Simulation summary

In₂Ag₃LiCl₆ [C2] by HSE06 → calculated bandgap energy 3.45 eV
CdMgY₂Cs₂Se₆ [Amm2] by PET-MAD-S 1.6 (machine-learned potential) → bulk modulus 24 GPa
AlInPAs [R3m] by GGA-PBEsol → single-crystal elastic constant C33 131.1 GPa, single-crystal elastic constant C44 30.77 GPa, Poisson's ratio from the Hill-averaged bulk and shear moduli 0.283, estimated Vickers hardness (empirical correlation) 5.309 GPa, polycrystalline longitudinal sound velocity 5.218 km/s, transverse sound velocity v_t of the polycrystalline aggregate 2.871 km/s
lithium hexachlorohafnate [R3̄], -3% uniaxial strain parallel to [112̄0] by LDA → elastic strain energy 3.322 meV per atom, uniaxial stress (tension positive) -1.658 GPa
Mg₂Na₂AsSb [P4mm] by PET-MAD-S 1.6 (machine-learned potential) (remark: doubtful) → average κ_L at 300 K 1.628 W/mK, lattice thermal conductivity perpendicular to the c axis at 300 K 1.927 W/mK, lattice thermal conductivity in the c direction at 300 K 1.028 W/mK, average lattice thermal conductivity of the isotopically pure crystal at 300 K 1.656 W/mK
As2Se3 [C2/m], -1% uniaxial strain along [010] by r²SCAN+D3(BJ) → lattice constant a 13.67 Å, b-axis lattice constant 3.693 Å, c 9.539 Å, ρ 5.351 g/cc, average nearest-neighbor distance ⟨d_NN⟩ 2.477 Å, shortest bond length from As to its first coordination sphere 2.415 Å; vs expt.: As2Se3 (C2/m): a = 13.37, b = 3.73, c = 9.31 Å (powder, diffraction, on the paper's own axes); unstrained As2Se3 (amorphous): density 4.62 g/cm³ (290 K)
Ga₂AgSc₃ [P4/mmm] by rev-vdW-DF2 → calculated bandgap energy 0.00 eV
calcium thioaluminate [I422] by GGA-PBEsol → isotropic shear modulus μ (Hill approximation) 25.87 GPa, E_Hill 64.87 GPa, single-crystal elastic constant C11 60.65 GPa, single-crystal elastic constant C12 31.44 GPa, single-crystal elastic constant C13 20.77 GPa
Ga₂Zn₂O₅ [R3m] by MACE-MPA-0 (machine-learned potential) → isotropic shear modulus μ (Hill approximation) 46.49 GPa, E_Hill 126.8 GPa, single-crystal elastic constant C11 217.7 GPa, single-crystal elastic constant C12 150.0 GPa, single-crystal elastic constant C13 99.60 GPa, single-crystal elastic constant C33 262.0 GPa
Al₆TaNb [P4/mmm] by MS2 (remark: doubtful: it includes the strain energy of another functional's geometry) → ΔE_f -0.38 eV per atom
GaInSc₂O₆ [P3̄m1] by r²SCAN → hole effective mass m_h* harmonically averaged over directions 0.779 m_e
VRb₂F₄ [I4/mmm], +0.5% isotropic strain within the (001) plane by EV93 → net magnetization 0.00 μ_B/atom
Be₂KBO₃F₂ [R32], -2.25% isotropic strain within the (101̄0) plane by r²SCAN+D3(BJ) → calculated E_g (direct) 7.080 eV; vs expt.: unstrained Be2KBO3F2 (R32): optical gap 9.7 eV (7 K, lowest)
CuCa [Pm3̄m] by PET-OMat-S (machine-learned potential) → mean atomic volume 22.3 Å³ per atom
AuK₅O₂Te [P4/mmm] by HSEsol → calculated E_g (direct) 2.622 eV
zinc(II) selenide [Cmc2₁] by Stillinger-Weber (force field) → mean atomic volume 22.8 Å³ per atom; vs expt.: ZnSe (F-43m): volume 22.76 Å³/atom (diffraction)